Simulation summary

formula & symmetry & expt. & method & remark & result \\
\hline
Mg2HfCu9 & R-3m & - & WC & - & density of states within about 0.4 eV of the Fermi energy 0.481 states/eV per atom \\
CuSiO3 & Pmma & CuSiO3 (dehydrated dioptase, R-3): band gap 3.52 eV (powder, 300 K, UV-VIS reflectance) & vdW-DF-cx+U & not the ground state; doubtful & computed widest band gap in the vicinity of the Fermi level 1.884 eV \\